{"compound": "ScBO3", "space_group": "Cmcm", "lab value": "ScBO3 (R-3c): volume = 9.93 Å³/atom (diffraction)", "method": "r2SCAN meta-GGA", "mean atomic volume [Å3/atom]": 10.4}
{"compound": "Bi2TeSe5", "space_group": "P-1", "method": "r2SCAN+rVV10", "theoretical density [g/cc]": 6.80, "energy relative to the most stable decomposition products [meV atom⁻¹]": 12, "atomization energy per atom [eV per atom]": 2.91}
{"compound": "ScSiO2(BO3)", "space_group": "P-1", "system": "NM calculation", "method": "r2SCAN meta-GGA", "heat of formation [eV per atom]": -3.14}
{"compound": "IrO3F", "space_group": "P-1", "method": "r2SCAN+rVV10", "mean atomic volume [Å3/atom]": 12.5}
{"compound": "ordered In0.5Al1.5O3", "space_group": "R3", "method": "r2SCAN meta-GGA", "theoretical density [g/cc]": 5.14, "energy relative to the most stable decomposition products [meV atom⁻¹]": 62, "atomization energy per atom [eV per atom]": 5.90}
{"compound": "Fe3TcO8", "space_group": "C2", "method": "r2SCAN meta-GGA", "bulk elastic modulus [GPa]": 75}
{"compound": "Li2BeO2", "space_group": "Pmma", "method": "r2SCAN meta-GGA", "theoretical density [g/cc]": 2.40, "atomization energy per atom [eV per atom]": 4.88}
{"compound": "Ca2Cu5N3", "space_group": "Cmmm", "method": "r2SCAN meta-GGA", "net magnetic moment μ [μB/atom]": 0.00}
{"compound": "SrMn2PtTe6", "space_group": "P-3m1", "method": "r2SCAN meta-GGA", "mean atomic volume [Å3/atom]": 31.7}
{"compound": "Sc2MoN", "space_group": "P21/m", "method": "r2SCAN meta-GGA", "theoretical density [g/cc]": 5.38, "energy relative to the most stable decomposition products [meV atom⁻¹]": 48, "atomization energy per atom [eV per atom]": 5.67, "density of states at the Fermi energy [per eV per atom]": 0.55}
{"compound": "Bi2ZnFe2O7", "space_group": "P21", "method": "r2SCAN+rVV10", "theoretical density [g/cc]": 7.07, "atomization energy per atom [eV per atom]": 4.51}
{"compound": "MgFeGa", "space_group": "P4/nmm", "method": "r2SCAN meta-GGA", "net magnetic moment μ [μB/atom]": 0.00}
{"compound": "Mn2Au2O5", "space_group": "P-1", "method": "r2SCAN+U", "largest atomic magnetic moment [Bohr magnetons]": 2.71, "magnetisation μ_0M [T]": 0.00, "energy change from FM to the most stable non-FM ordering [meV per magnetic atom]": -2}
{"compound": "Ca3N2", "space_group": "R32", "method": "DD-RSH-CAM", "computed difference between the lowest direct and fundamental band gaps (E_dir − E_g) in DD-RSH-CAM [eV]": 0.40}
{"compound": "MgMoN2", "space_group": "P-6m2", "method": "r2SCAN meta-GGA", "modulus of rigidity [GPa]": 117, "E [GPa]": 305}
{"compound": "LiTiO2", "space_group": "Pmc21", "method": "r2SCAN meta-GGA", "computed band gap E_g [eV]": 0.00}
{"compound": "KSr5Ru3Ta2O18", "space_group": "R3", "method": "r2SCAN meta-GGA", "heat of formation [eV per atom]": -2.47}
{"compound": "Ti4MnAl3", "space_group": "P4/mmm", "method": "r2SCAN meta-GGA", "net magnetic moment μ [μB/atom]": 0.02}
{"compound": "Ga2CrO5", "space_group": "C2/m", "method": "r2SCAN+U", "remark": "the magnetic order is undecided", "largest atomic magnetic moment [Bohr magnetons]": 1.88, "magnetisation μ_0M [T]": 0.28, "energy change from FM to the most stable non-FM ordering [meV per magnetic atom]": 0.0}
{"compound": "Tl3LuCd4Zn6Mn2Sc2S18", "space_group": "P2/m", "method": "r2SCAN meta-GGA", "modulus of rigidity [GPa]": 26, "E [GPa]": 68}
{"compound": "Rh5BeAl4", "space_group": "P4/mmm", "method": "the RPA on formation and cohesion (on r2SCAN's orbitals)", "RPA formation energy [eV per atom]": -1.04, "cohesive energy E_coh from ACFDT-RPA [eV per atom]": 5.47}
{"compound": "CdBe2O3", "space_group": "Imm2", "method": "r2SCAN meta-GGA", "heat of formation [eV per atom]": -2.27}
{"compound": "ordered W0.875Mo0.125", "space_group": "R-3m", "method": "r2SCAN meta-GGA", "mean atomic volume [Å3/atom]": 15.9}
{"compound": "Te2O4I", "space_group": "P-1", "method": "r2SCAN+rVV10", "mean atomic volume [Å3/atom]": 22.8}